DFT results

Calculations on Ag3TlTiS4 in P-43m, #215 with r2SCAN meta-GGA yield a volume per atom of 25.9 Å^3/atom.

Experimentally, C12H8AgN5O3 (C2) at ambient pressure has a volume of 11.46 Å³/atom (293 K, diffraction). With HSE06+D3, we obtain for C12H8AgN5O3 in C2, #5 (under 1.5 GPa pressure) a volume per atom of 10.2 Å^3/atom.

Calculations on Y3Sc3AsS5 in Cm with r²SCAN+rVV10 yield a volume per atom of 19.8 Å^3/atom.

With PET-OMat-S (machine-learned potential), we obtain for SrY4Se5 in R-3m, #166 a volume per atom of 25.2 Å^3/atom.

Calculations on Al3LuSc2O9 in P3m1, #156 with DFT (PBEsol) yield a volume per atom of 11.5 Å^3/atom.

With HSE06 hybrid DFT, we obtain for Ba2HfOS3 in Immm (-0.5% biaxial strain in the (001) plane) a volume per atom of 23.8 Å^3/atom.

With r2SCAN meta-GGA, we obtain for RhAlCu2 in Pmm2 a volume per atom of 12.8 Å^3/atom.

As measured, unstrained W (Pm-3n) has a volume of 16.42 Å³/atom (diffraction). With spline MEAM (force field), we obtain for A15 W (uniaxially strained by -1% along [110]) a volume per atom of 15.9 Å^3/atom.